1. 4H-germanium (P63/mmc, #194): r2SCAN volume per atom 23 Å^3/atom; vs experiment: Ge (Fd-3m): volume = 22.64 Å³/atom (298 K, diffraction)